With r2SCAN, we obtain for VO2F (Cc, #9) a mass density of 3.44 g cm⁻³, a formation energy ΔEcp relative to the most competing phases of -5 meV/atom and a cohesive energy (E_coh) of 5.45 eV atom⁻¹.
With r2SCAN+rVV10, we obtain for Ba8(BrO3)Br15 (Pm, #6) a magnetization M of 0.0 μ_B/atom.
With r2SCAN, we obtain for sodium palladium sulfide (NaPd2S3) (P6_3mc, #186) a clamped-ion dielectric permittivity ε(∞) of 10.52.
Calculations on NaCaBi intermetallic (P6_3/mmc, #194) (temperature: 300, doping: 20) with a constant relaxation time in r2SCAN with spin-orbit coupling yield a Seebeck coefficient at room temperature and an electron concentration of 10²⁰ cm⁻³ in the constant relaxation time approximation of -63 uV/K and a p-type Seebeck coefficient S (CRTA, p = 10²⁰ cm⁻³, T = 300 K) of 39 uV/K.
Calculations on KSrAs (P63/mmc) with HSE06 yield a calculated minimum direct band gap of 1.15 eV, a mass density of 3.70 g cm⁻³ and a formation energy ΔEcp relative to the most competing phases of 46 meV/atom.
In experiments on Mg2P2Se6 (R-3), the volume is 23.91 Å³/atom (diffraction). With HSE06+D3, we obtain for Mg2P2Se6 (R-3, #148) an atomic volume of 22 A^3/atom.
Calculations on CaNiSn (Pnma) with r2SCAN yield a degree of current spin polarization (negative when minority-spin dominated) of 0.0 %, a lowest Drude plasma frequency in any crystal direction of 3.14 eV, a largest plasma energy ħω_p along any direction of 4.17 eV, a resistivity–MFP product of 17.4 10⁻¹⁶ Ω m², a ρλ along the best axis of 14.3 10⁻¹⁶ Ω m² and a resistivity × electron MFP, worst axis of 23.2 10⁻¹⁶ Ω m².
Calculations on thallium bismuth titanium oxide (TlBiTi2O6) (P4/mmm, #123) with r2SCAN+rVV10 yield a mass density of 6.66 g cm⁻³, a formation energy ΔEcp relative to the most competing phases of 103 meV/atom and a cohesive energy (E_coh) of 5.59 eV atom⁻¹.
With r2SCAN, we obtain for Sr3WO4F4 (P-43m) an atomic volume of 16 A^3/atom.
As measured, LaRu3B2 (P6/mmm) has a volume of 13.63 Å³/atom (diffraction). With r2SCAN, we obtain for LaRu3B2 (P6/mmm) an atomic volume of 14 A^3/atom.
Calculations on Hg2SnF6 (C2/m) with r2SCAN+rVV10 yield an ω_max(Γ) without LO-TO splitting of 591 cm^-1, a phonon frequency ω of the strongest Raman-active mode with 120 < ω < 400 cm⁻¹ of 186 cm^-1, a differential Raman cross-section per unit volume of the most intense peak between 120 and 400 cm⁻¹ of 346.8 10⁻⁹ per cm and steradian, a combined scattering efficiency of all Raman peaks from 120 to 400 cm⁻¹ (longitudinal optical phonons omitted) of 456.8 10⁻⁹ per cm and steradian and an integrated intensity of the strongest Raman peak between 120 and 400 cm⁻¹ relative to the total above 50 cm⁻¹ (LO modes excluded) of 36 %.
With r2SCAN, for the best-conducting or the mean polarisation, we obtain for scandium hafnium titanium nitride (ScHfTi2N4) (P6_3/mmc, #194) (remark: above a zero of ε1 at 2.45 eV that is too damped to count) a lowest plasmon energy for the most conductive or the average polarisation of 14.11 eV.
Calculations on sodium calcium zirconium fluoride (Na2CaZrF8) (I-4, #82) with HSE06 yield a calculated minimum direct band gap of 8.44 eV.
Calculations on BaMgGa intermetallic (Pnma, #62) with r2SCAN yield a Fermi velocity (RMS average) of 3.03 10⁵ m/s and a plasma frequency anisotropy ωp,mid/ωp,min of 1.2.
Calculations on RhO(OH) (R3m) with r2SCAN+D4 yield a mass density of 6.14 g cm⁻³ and a formation energy ΔEcp relative to the most competing phases of 58 meV/atom.
Calculations on Cs2AlBS4 (Fddd) with r2SCAN+rVV10 yield an atomic volume of 28 A^3/atom.
With r2SCAN, we obtain for Pt5SiSb (P4/mmm, #123) a mass density of 16.55 g cm⁻³, a cohesive energy (E_coh) of 5.53 eV atom⁻¹ and a density of states at the Fermi level of 0.43 per eV per atom.
With rev-vdW-DF2, we obtain for MgBe2Br6 (C2/m) a mass density of 3.91 g cm⁻³ and a formation energy ΔEcp relative to the most competing phases of 63 meV/atom.
Calculations on TaSeS (P3m1, #156) with LDA yield a magnetization M of 0.0 μ_B/atom.
With r2SCAN, we obtain for lithium aluminum fluoride (Li3AlF6) (R-3, #148) (remark: without LO-TO splitting) a top zone-centre optical mode of 597 cm^-1.
Calculations on lutetium scandium sulfide (LuScS2) (I4_1/amd, #141) with r2SCAN yield a mass density of 6.36 g cm⁻³, a formation energy ΔEcp relative to the most competing phases of 8 meV/atom, a cohesive energy (E_coh) of 5.65 eV atom⁻¹ and a density of states at the Fermi level of 0.47 per eV per atom.
Calculations on tantalum tungsten boride (TaWB2) (Amm2, #38) (wavelength: 633, thickness: 10) with r2SCAN, from the optical spectrum yield a free-carrier plasma frequency ωp of 6.54 eV.
Calculations on lutetium silver selenide (LuAgSe2) (P3m1, #156) with HSE06 yield a formation energy from the elements of -1.4 eV atom⁻¹.
Calculations on lithium zirconium phosphide (Li3ZrP2) (P-3m1, #164) with linear response in PBEsol yield an EPC constant λ of 0.48.